{"formula": "Ti2CuAl", "sg": "Pmmm", "case": "at 12 GPa", "xc": "PET-MAD-S 1.6 (machine-learned potential)", "atomic volume [Å^3/atom]": 13.7}
{"formula": "Pb3SnSe3Te", "sg": "Amm2", "xc": "MACE-MPA-0 (machine-learned potential)", "atomic volume [Å^3/atom]": 31.0}
{"formula": "Ta5Cr2", "sg": "R-3m", "xc": "PBEsol", "atomic volume [Å^3/atom]": 15.9}
{"formula": "Cu6TaVTe8", "sg": "P-4m2", "case": "(110) in-plane biaxial strain of +2%", "xc": "r2SCAN", "atomic volume [Å^3/atom]": 26.9}
{"formula": "HgGaSbSe", "sg": "R3m", "xc": "PBEsol+D3(BJ)", "atomic volume [Å^3/atom]": 27.6}
{"formula": "Si", "sg": "Ia-3", "case": "+1.5% uniaxial strain along [110]", "xc": "LC-ωPBE", "atomic volume [Å^3/atom]": 17.9, "experiment": "unstrained Si (Ia-3): volume = 18.26 Å³/atom (diffraction)"}
{"formula": "Ti4Al3", "sg": "P6/mmm", "case": "+2% axial strain in the [11-20] direction", "xc": "r2SCAN", "atomic volume [Å^3/atom]": 16.4}
{"formula": "Y3AlTe6", "sg": "R-3", "case": "at 2 GPa", "xc": "MACE-MPA-0 (machine-learned potential)", "atomic volume [Å^3/atom]": 31.5}